pyrite-type SiN2, uniaxial [111] strain of -2% by M05 → calculated VBM–CBM gap 7.3 eV
ZrCoZn [#63] by PBEsol → calculated VBM–CBM gap 0.0 eV
Cd2Zn2S3Te [#156] by r2SCANh → calculated VBM–CBM gap 0.5 eV
TaVO5 [#2] by HSE12s → calculated VBM–CBM gap 3.3 eV
Hg3CdTe4 [#215] by HSE06 → calculated VBM–CBM gap 0.3 eV
SiO2 [#61] by HSE12 → calculated VBM–CBM gap 8.6 eV [lab value: SiO2 (quartz, P3121): band gap 9.0 eV (approximate)]
ZnRhF6 [#148] by AM05 → calculated VBM–CBM gap 0.0 eV
TiNb2MoN4 [#25] by HSE06 → calculated VBM–CBM gap 0.0 eV
SrNbNO2 [#108], uniaxial [110] strain of +0.5% by r2SCAN0 → calculated VBM–CBM gap 3.8 eV [lab value: unstrained SrNbNO2 (perovskite): optical gap 1.8 eV]
ZrS2 [#186] by HSE06+D3 → calculated VBM–CBM gap 1.9 eV [lab value: ZrS2 (P-3m1): band gap 1.82 eV]
NaLiZnSe2 [#8] by r2SCAN → calculated VBM–CBM gap 1.7 eV
VFeF6 [#148], +2% biaxial strain parallel to (0001), zero out-of-plane strain by optB88-vdW → calculated VBM–CBM gap 0.0 eV
Mg4ZnSe5 [#160], uniaxial [1-100] strain of +1.5% by HISS → calculated VBM–CBM gap 3.3 eV
BeHgMgTe3 [#44] by revPBE0 → calculated VBM–CBM gap 2.5 eV
TiMo3 [#63], lattice fixed to that of TiV3 by HSE06 → calculated VBM–CBM gap 0.0 eV
Cu2CdSiS4 [#121] by PBEsol → calculated VBM–CBM gap 1.1 eV [lab value: Cu2CdSiS4 (orthorhombic, Pmn21): band gap 2.45 eV]
ZrPtCuSn [#216] by rMS-RPBEl → calculated VBM–CBM gap 0.0 eV
KAsF4 [#5], +1.5% biaxial strain parallel to (001), zero out-of-plane strain by GW (G0W0@r2SCAN) → calculated VBM–CBM gap 8.5 eV
In3GaAlAs5 [#8] by PBE0 → calculated VBM–CBM gap 1.5 eV
GaAl2N3 [#164], external pressure of 2 GPa by LDA → calculated VBM–CBM gap 3.0 eV [lab value: GaAl2N3 (alloy, P63mc): band gap 4.87 eV (film, optical transmittance and reflectance)]
BF2 [#14] by PBE0 → calculated VBM–CBM gap 7.6 eV
LaYO3 [#148] by DD-RSH-CAM → calculated VBM–CBM gap 6.7 eV
CaTaVO6 [Cm] by HSE06 → calculated VBM–CBM gap 4.0 eV
KZn2AlS4 [#121] by EV93 → calculated VBM–CBM gap 2.2 eV